Computed values

Formula	Symmetry	Case	Method	Result	measured
4H-Ag	P63/mmc	-	DFT-PBEsol	lattice parameter a 2.853 angstrom; c 9.442 angstrom	a = 2.886, c = 10 Å (diffraction)
Sc₂GaAlO₆	No. 8	chlorine substitutional on oxygen (Cl_O) (next to 1 Al, 1 Ga and 2 Sc), 1 in 24	DFT (r2SCAN)	lattice parameter a 12.05 angstrom; b-axis lattice constant 3.062 angstrom; c 6.477 angstrom; mean dopant–neighbour distance over the 4 closest atoms 2.514 angstrom; change in average atomic volume 3.509 %	-
Co2NiSi6	I4/mmm	-	DFT-PBEsol	lattice parameter a 3.766 angstrom; c 15.98 angstrom; crystal density 5.058 g/cm³; average nearest-neighbor distance ⟨dNN⟩ 2.293 angstrom; closest atom–atom distance 2.281 angstrom	-
SrMg₂Sb₂	No. 164	-	DFT-PBE	lattice parameter a 4.751 angstrom; c 7.882 angstrom	a = 4.7, c = 7.83 Å (diffraction)
TaNb₃Se₈	No. 10	antimony substitutional on niobium (Sb_Nb) (site 1 of 2), 1 in 6	DFT-PBEsol	lattice parameter a 5.714 angstrom; b-axis lattice constant 3.570 angstrom; c 12.99 angstrom; mean dopant–neighbour distance over the 6 closest atoms 2.789 angstrom; change in average atomic volume 3.675 %	-
PbHg₂Zn₃Se₆	No. 8	indium substitutional on mercury (In_Hg) (4-fold site), 1 in 6	DFT-PBE	lattice parameter a 15.32 angstrom; b-axis lattice constant 4.181 angstrom; c 11.29 angstrom; mean dopant–neighbour distance over the 4 closest atoms 2.692 angstrom; change in average atomic volume 0.800 %	-
Al₈Se₅S₃	No. 156	zinc substitutional on aluminum (Zn_Al) (site 5 of 8), 1 in 24	r2SCAN+D3(BJ)	lattice parameter a 3.688 angstrom; c 31.96 angstrom; mean dopant–neighbour distance over the 4 closest atoms 2.440 angstrom; change in average atomic volume -0.705 %	-
half-Heusler titanium nickel stannide	-	niobium substitutional on titanium (Nb_Ti), 1 in 8	DFT-PBEsol	lattice parameter a 5.876 angstrom; mean dopant–neighbour distance over the 4 closest atoms 2.534 angstrom; change in average atomic volume 0.395 %	-
Nb₆BiSb	No. 200	-	DFT (r2SCAN)	lattice parameter a 5.318 angstrom	-
In₃PSb₂	No. 156	magnesium substitutional on indium (Mg_In) (next to 1 P and 3 Sb), 1 in 12	DFT-PBE	lattice parameter a 4.490 angstrom; c 11.22 angstrom; mean dopant–neighbour distance over the 4 closest atoms 2.720 angstrom; change in average atomic volume -1.112 %	-
Bi₂Te₂Se	-	2D sheet	DFT-PBE	lattice parameter a 4.343 angstrom; average nearest-neighbor distance ⟨dNN⟩ 3.040 angstrom; vertical height h between the lowest and highest atoms 7.427 angstrom; average bond length from Te to its 3 closest atoms 3.167 angstrom	-
W₂SSe₂Te	No. 8	-	r2SCAN+D3(BJ)	lattice parameter a 13.50 angstrom; b-axis lattice constant 3.325 angstrom; c 5.753 angstrom; crystal density 8.932 g/cm³; average nearest-neighbor distance ⟨dNN⟩ 2.501 angstrom; cell angle beta (conventional cell) 99.27 deg	-
ScSbSeTe₂	-	2D sheet	DFT-PBEsol	lattice parameter a 4.067 angstrom; average nearest-neighbor distance ⟨dNN⟩ 2.872 angstrom; vertical height h between the lowest and highest atoms 6.836 angstrom; average bond length from Se to its 6 closest atoms 2.935 angstrom	-
HfZrTi₂N₄	No. 47	molybdenum substitutional on zirconium (Mo_Zr), 1 in 4	DFT-PBEsol	lattice parameter a 3.093 angstrom; b-axis lattice constant 4.361 angstrom; c 6.196 angstrom; mean dopant–neighbour distance over the 6 closest atoms 2.187 angstrom; change in average atomic volume -1.323 %	-
zirconium orthogermanate	No. 22	phosphorus substitutional on oxygen (P_O) (5-fold site), under +1.5% of biaxial strain in the (110) plane (on the ordered crystal's own axes), 25% P	DFT (LDA)	lattice parameter a 5.765 angstrom; b-axis lattice constant 5.443 angstrom; c 10.35 angstrom; mean dopant–neighbour distance over the 5 closest atoms 2.596 angstrom; change in average atomic volume 9.691 %	-
graphite (carbon)	No. 194	under +3% of biaxial strain in the (0001) plane	rVV10	lattice parameter a 2.544 angstrom; c 6.775 angstrom	unstrained C (graphite α, hexagonal, P63/mmc): a = 2.461, c = 6.707 Å (293 K)
wurtzite gallium mononitride	No. 186	silicon substitutional on gallium (Si_Ga), 25% Si	DFT-PBEsol	lattice parameter a 3.165 angstrom; c 5.151 angstrom; mean dopant–neighbour distance over the 4 closest atoms 1.863 angstrom; change in average atomic volume -1.636 %	-
Pt5Al3	Pbam	Ge substituting for Al (next to 4 Al and 8 Pt), 1 in 12	DFT-PBEsol	lattice parameter a 5.437 angstrom; b-axis lattice constant 10.76 angstrom; c 3.950 angstrom; mean dopant–neighbour distance over the 12 closest atoms 2.749 angstrom; change in average atomic volume 0.456 %	-
Ag₂CaNI	No. 123	-	DFT-PBE	lattice parameter a 4.533 angstrom; c 5.056 angstrom; crystal density 6.340 g/cm³; average nearest-neighbor distance ⟨dNN⟩ 2.507 angstrom; average bond length from Ca to its 2 closest atoms 2.528 angstrom	-
15R-carborundum	No. 160	germanium substitutional on carbon (Ge_C) (site 1 of 5), 1 in 20	DFT-PBEsol	lattice parameter a 3.120 angstrom; c 38.32 angstrom; mean dopant–neighbour distance over the 4 closest atoms 2.154 angstrom; change in average atomic volume 4.054 %	-
LiC	No. 71	magnesium substitutional on lithium (Mg_Li), under -1.5% of biaxial strain in the (100) plane, 25% Mg	DFT-PBE	lattice parameter a 3.554 angstrom; b-axis lattice constant 4.757 angstrom; c 5.286 angstrom; mean dopant–neighbour distance over the 2 closest atoms 2.169 angstrom; change in average atomic volume -3.128 %	-
BaSrBi	Imm2	-	DFT-PBE	lattice parameter a 5.257 angstrom; b-axis lattice constant 5.291 angstrom; c 18.69 angstrom; crystal density 5.544 g/cm³; average nearest-neighbor distance ⟨dNN⟩ 3.537 angstrom; closest atom–atom distance 3.493 angstrom	-
SiPCl	No. 1	tellurium substitutional on chlorine (Te_Cl), 1 in 10	PBE+D3(BJ)	lattice parameter a 5.598 angstrom; b-axis lattice constant 5.654 angstrom; c 6.158 angstrom; avg. dopant–NN distance 2.493 angstrom; change in average atomic volume -1.671 %	-
TiMoSe4	-	sheet	DFT-PBE	lattice parameter a 3.374 angstrom; b-axis lattice constant 5.936 angstrom; average nearest-neighbor distance ⟨dNN⟩ 2.549 angstrom; vertical height h between the lowest and highest atoms 3.311 angstrom; average bond length from Se to its 3 closest atoms 2.565 angstrom	-